DFT results

Crystal  Space group  experiment  Theory  Result
Ge1 Mo1  No. 198  -  DFT-PBEsol  electron-phonon resistivity at 300 K along the direction of highest conductivity 73.28 μΩ cm; ρ_max/ρ_min over crystal directions 1.00; resistivity due to phonon scattering at 77 K, calculated with Ziman's formula 12.40 μΩ cm; phonon-limited temperature coefficient of resistivity α (300 K) 0.36 % per K; τ_Drude(300 K) 4.9 fs; unscreened plasma energy ħω_p calculated with the PBEsol functional 3.70 eV
Cu2 Ge1 Se4 Sr1  No. 40  -  r2SCAN+rVV10  cell volume per atom 23.1 Å³ per atom
Li2GeO3  Cmc21  optical gap = 6.0 eV  DFT-HSE06  calculated VBM–CBM gap 5.60 eV
ZrMoC2  R-3m  -  DFT-r2SCAN  E_f -0.49 eV/atom
Ca1 In1 Sb1 Te1  No. 156  -  r2SCAN+rVV10  net magnetization 0.00 μB/atom
Ba1 Ge1 H1 Mg1  No. 129  -  r2SCAN+rVV10  E_f -0.51 eV/atom
Ba1 Pt1 Sb1  No. 194  -  r2SCAN+rVV10  lowest plasma energy E_p over electric-field directions 1.14 eV; α_sol (flat surface) 50 %; quasi-static Q_LSPR (−ε_1/ε_2) at 1064 nm 0.00; reflectivity at 1064 nm 50 %; daylight transmittance at a film thickness of 10 nm 55 %; absolute reflectance anisotropy between polarizations at 1064 nm 27 points
Mo3 Nb1  No. 225  -  DFT-PBEsol  thermal pressure coefficient at 300 K (PBEsol) 3.87 MPa/K; magnitude of the PBEsol mean coefficient of linear thermal expansion α_L at 300 K 5.1 ppm/°C